MACE-MPA-0 (machine-learned potential) gives ZnMg5S3Se3 (R3) a Hill-averaged shear modulus GH of 18.59 GPa, a VRH-averaged elastic modulus E of 49.64 GPa, a stiffness matrix element C11 of 78.05 GPa, a stiffness matrix element C12 of 44.15 GPa, a stiffness matrix element C13 of 33.40 GPa and a stiffness matrix element C33 of 75.07 GPa. SCAN+rVV10 predicts that NbGaO4 (I-4m2) has a hole effective mass mh* harmonically averaged over directions of 1.267 m₀. SCAN gives IrCdNaH6 (F-43m) a mean atomic volume of 9.1 Å³ per atom. DFT-PBEsol gives VFe3O6 (R3) (remark: not the ground state) a mean atomic volume of 9.8 Å³ per atom. B3PW91 gives PbSrBa2Se4 (P2/m) (+2.25% biaxial strain in the (001) plane) a computed Eg of 3.24 eV. TASK predicts that In3PO7 (R3m) (remark: doubtful) has a hole effective mass mh* harmonically averaged over directions of 2.953 m₀. DFT-HSE06 predicts that NaSe (P6_3/mmc) has a computed Eg of 1.47 eV. PET-OMAD-S (machine-learned potential) predicts that Zn3Cd3S2Te4 (Cm) (+0.5% biaxial strain in the (001) plane) has a mean atomic volume of 28.0 Å³ per atom. DFT-r2SCAN gives Ru3MoGe2 (P4/mmm) (remark: without LO-TO splitting) a highest Γ-point phonon frequency of 263 cm⁻¹. DFT-HSE06 gives LaTi3 (P-6m2) (remark: doubtful) a Fermi velocity averaged over the Fermi surface of 3.446 10⁵ m/s. DFT-HSE06 predicts that La2AuZn3 (Pmm2) has a DOS within ~0.4 eV of EF of 0.677 states/eV per atom. PET-OMAD-S (machine-learned potential) gives Ti3Ga (Pm-3n) a formation energy per atom of -0.34 eV atom⁻¹. HSE06+D3(BJ) gives Sn4Te2S3Se3 (P3m1) a computed Eg of 0.73 eV. r²SCAN+D3(BJ) predicts that YHBrI (P63mc) has a hole effective mass mh* harmonically averaged over directions of 0.930 m₀. PET-OMat-S (machine-learned potential) gives Rb2RuClBr5 (I4mm) a Hill-averaged shear modulus GH of 5.15 GPa, a VRH-averaged elastic modulus E of 13.10 GPa, a stiffness matrix element C11 of 16.96 GPa, a stiffness matrix element C12 of 3.84 GPa, a stiffness matrix element C13 of 7.51 GPa and a stiffness matrix element C33 of 14.67 GPa. PET-OMAD-S (machine-learned potential) predicts that scheelite-type CaMoO4 (I41/a) has a mean atomic volume of 12.8 Å³ per atom. When it is measured, the volume is 12.99 Å³/atom (298 K, diffraction). DFT-PBEsol gives Nb2Ru (I4/mmm) a Debye temperature from elastic constants of 339.7 K. PET-OMat-S (machine-learned potential) predicts that TiNb2SiC4 (P3m1) (+3% shear strain between [1-100] and [0001]) (remark: without LO-TO splitting) has a highest Γ-point phonon frequency of 696 cm⁻¹. PET-OMat-S+D3(BJ) (machine-learned potential) predicts that ZnMg2Te3 (Cmc2_1) has a mean atomic volume of 31.4 Å³ per atom. DFT-HSE06 gives KBrCl2 (R-3m) a mean atomic volume of 41.1 Å³ per atom. DFT-r2SCAN predicts that HfLi2P2 (P-3m1) has a min. optical phonon freq. at Γ (imag. as negative) of 148.1 cm⁻¹. DFT-r2SCAN gives Rb5LiO6 (Imm2) an average distance from Li to its 6 nearest neighbors of 2.385 angstrom. r²SCAN+rVV10 predicts that AlPdF6 (C2/m) (remark: without LO-TO splitting) has a highest Γ-point phonon frequency of 661 cm⁻¹. DFT-HSE06 predicts that ZrScN (P-6m2) (+0.75% biaxial strain in the (11-20) plane) has a DOS within ~0.2 eV of EF of 0.224 states/eV per atom, an E_strain of 1.549 meV atom⁻¹ and an average in-plane stress (tensile positive) of 2.079 GPa. DFT-r2SCAN gives Mo3HfC2N2 (P-3m1) a mean atomic volume of 10.7 Å³ per atom. DFT-HSE06 gives ordered Mg0.5Cd0.5Te (Amm2) a formation energy per atom of -0.76 eV atom⁻¹. DFT-HSE06 predicts that PtCu2Ni3 (C2/m) has a magnetization M of 0.49 Bohr magnetons per atom. DFT-r2SCAN gives AlNiPt2 (P4/mmm) a min. optical phonon freq. at Γ (imag. as negative) of 83.83 cm⁻¹. DFT-PBEsol gives GaTlPAs (R3m) (remark: without LO-TO splitting) a highest Γ-point phonon frequency of 342 cm⁻¹. DFT-r2SCAN predicts that CdCu2SnTe3Se (Cm) (remark: doubtful: the gap is so narrow that the bands may be crossed or inverted) has a computed lowest direct bandgap of 0.121 eV. DFT (LDA) predicts that TaCa2NaO5 (Immm) has a hole effective mass mh* harmonically averaged over directions of 1.814 m₀. r²SCAN+D3(BJ) predicts that ordered Zr0.75Ti0.25Se2 (R-3m) has a min. optical phonon freq. at Γ (imag. as negative) of 41.87 cm⁻¹.